According to PBE0, ordered AlAs0.5P0.5 in R3m (+1.5% (11-20) biaxial strain, out-of-plane dimension fixed) has a calculated bandgap energy of 2.64 eV.
At the B3LYP level, W3MoS6Se2 in Imm2 shows a calculated bandgap energy of 1.74 eV.
According to rev-vdW-DF2, PbHgSSe in R3m (at p = 2 GPa) has a calculated bandgap energy of 0.42 eV.
At the WC level, Co2PtPdSi2 in P-4m2 (+3% [001] uniaxial strain) shows a calculated bandgap energy of 0.00 eV.
According to r2SCAN meta-GGA, AlB2N3 in P-6m2 (at p = 4 GPa) has a calculated bandgap energy of 0.00 eV.
According to DFT (PBEsol), ordered Cd0.5Zn0.5SnO3 in R3 (-2.25% (10-10) biaxial strain, out-of-plane dimension fixed) has a calculated bandgap energy of 1.36 eV.
At the HSE06 hybrid DFT level, Pb2TiSnO6 in P4/mmm (lattice parameters set to Ca2TiSnO6 values) shows a calculated bandgap energy of 3.05 eV.
At the r2SCAN+rVV10 level, ordered WS0.25Se1.75 in P3m1 (biaxial ε∥ = +2%, (0001) plane) shows a calculated bandgap energy of 0.60 eV.
According to HSE06@PBE, M'-YTaO4 in P2/c (biaxial ε∥ = +0.5%, (100) plane) has a calculated bandgap energy of 5.94 eV. Measurements on YTaO4 (P2/c) find an optical gap of 5.1 eV (at an unstated temperature, from absorption and luminescence, on a powder).
At the DFT (PBE) level, Ti3VO8 in C2/m (strained +3.6% in shear between [010] and [100]) shows a calculated bandgap energy of 0.00 eV.
According to revTPSS, LiCo6P4 in P-6m2 has a calculated bandgap energy of 0.00 eV.
At the LAK level, stannite-type Cu2CoSiS4 (biaxial ε∥ = +1.6%, (001) plane) shows a calculated bandgap energy of 0.59 eV.
According to HSE06 hybrid DFT, Pb6SiO8 in P63mc (on the lattice of Sn6SiO8) has a calculated bandgap energy of 2.89 eV.
According to GW (G0W0@PBE), tetragonal ZrOS in P4/nmm (+1% biaxial strain in the (001) plane) has a calculated bandgap energy of 1.88 eV.
According to HSE06@PBE, ordered Ba0.5Sr0.5HfO3 in P4/mmm (strained +2.4% in shear between [110] and [001]) has a calculated bandgap energy of 5.32 eV.
According to HSE06 hybrid DFT, zinc-blende HgSe in F-43m has a calculated bandgap energy of 0.00 eV. In experiments on it, the band gap is 0.0 eV (zero-gap material).